Simulation summary

Ba3Fe2Si4O14 (C2) by r2SCAN -> total magnetic moment per atom 0.00 μ_B/atom
LaLuAl2O6 (P-3m1) by r2SCAN -> calculated direct band gap 4.360 eV
orthorhombic molybdenum hemicarbide, biaxially strained by +3% in the (001) plane by PBE -> mean atomic volume 12.9 Å³ per atom
LiMn2Te4 (Fd-3m), spins alternating (001) planes by r2SCAN (remark: doubtful: it includes the strain energy of another functional's geometry) -> total energy relative to the ferromagnetically initialized calculation 56.58 meV per Mn atom
2H-silver gallate, biaxially strained by -2.4% in the (0001) plane by PBE -> mean atomic volume 12.0 Å³ per atom [observed: unstrained AgGaO2 (Pna21): volume 13.59 Å³/atom (293 K, diffraction)]
Ni2VSi (Pmm2) by RPBE -> calculated band gap 0.00 eV
YCdInO4 (R3m, #160) by HSE06 -> calculated band gap 2.52 eV
MoNb7N8 (P2/m, #10) by PBE -> density of states within about 0.4 eV of the Fermi energy 0.489 states/eV per atom
cubic disilver oxide (Pn-3m, #224) by PBEsol+SOC (remark: without LO-TO splitting) -> highest-frequency Γ mode without LO–TO splitting 563 cm⁻¹ [observed: highest zone-centre phonon 540 cm⁻¹ (powder, 300 K, far-infrared absorption)]
In2Ga2Al3P7 (I-4m2, #119), -1% uniaxial deformation along [001] by LDA -> harmonic average of the effective mass of holes over crystal directions 0.243 m₀
PdS2 (palladium disulfide) (P-3m1, #164) by PBE (remark: doubtful: it includes the strain energy of another functional's geometry) -> relative energy E_rel (reference: Pbca structure) 73.12 meV per atom
RuNi (R-3m, #166) by RPBE (remark: doubtful: it includes the strain energy of another functional's geometry) -> relative energy E_rel (reference: P3m1 structure) 16.79 meV per atom
PbAl2HfO6 (I-42m, #121) by r2SCAN -> mean atomic volume 10.3 Å³ per atom
Si7C (P-43m, #215) by LDA -> density of states within about 0.2 eV of the Fermi energy 0.061 states/eV per atom, arithmetic mean of the Voigt and Reuss shear moduli 77.28 GPa, E_VRH 189.2 GPa, C11 192.8 GPa, C12 75.20 GPa, C44 92.81 GPa
LaYTi2O6 (Pm, #6) by PBEsol -> total magnetic moment per atom 0.20 μ_B/atom
BiRuAl2S6 (R3), at 5 GPa by PBEsol -> lattice parameter a 6.164 angstrom, c-axis length 16.27 angstrom, ρ_calc 5.176 g cm⁻³, mean NN distance 2.362 angstrom, S-site bond length averaged over the 3 nearest neighbours 2.374 angstrom